Calculations on 8H-carborundum (+3% uniaxial strain along [1-100]) with LDA yield a computed minimum direct band gap of 2.702 eV. As measured, unstrained SiC (3C, F-43m) has a smallest direct gap of 6.0 eV (298 K).

With HSE06, we obtain for YTlSe$_{2}$ (P6$_{3}$/mmc) (+2% biaxial strain in the (0001) plane) a computed minimum direct band gap of 2.640 eV.

With HSE06, we obtain for KGaSSe (C2/m) a computed minimum direct band gap of 2.276 eV.

Calculations on ZnAl2O4 spinel (Fd-3m) (-1% biaxial strain in the (110) plane) with LDA yield a computed minimum direct band gap of 4.078 eV.

With r²SCAN, we obtain for ScAlN$_{2}$ (P$\bar{4}$m2) (-1% biaxial strain in the (110) plane) a computed minimum direct band gap of 3.335 eV.

Calculations on ScCu$_{2}$GaO$_{4}$ (P$\bar{3}$m1) (+2.25% biaxial strain in the (0001) plane) with HSE06 yield a computed minimum direct band gap of 3.370 eV.

Calculations on orthorhombic lanthanum gallium oxide (Pnma) (+4.5% shear strain between [001] and [010]) with DD-RSH-CAM yield a computed minimum direct band gap of 6.770 eV. When unstrained LaGaO3 (Pnma) is measured, the band gap is 4.4 eV.

With BLYP, we obtain for CaMg2Sb2 (P-3m1) a computed minimum direct band gap of 1.458 eV.

With r2SCAN+D3(BJ)-ATM+SOC, we obtain for SrGaScS$_{4}$ (P4/nbm) (on the lattice of SrGaAlS4) a computed minimum direct band gap of 3.347 eV.

With HSE06, we obtain for Al$_{8}$NP$_{7}$ (P$\bar{4}$m2) a computed minimum direct band gap of 1.711 eV.

With r2SCAN+rVV10, we obtain for Zn$_{5}$STe$_{4}$ (I$\bar{4}$) a computed minimum direct band gap of 1.880 eV.

Calculations on Li$_{3}$ReO$_{4}$ (I$\bar{4}$2m) (at 5 GPa) with HSEsol+SOC yield a computed minimum direct band gap of 1.840 eV.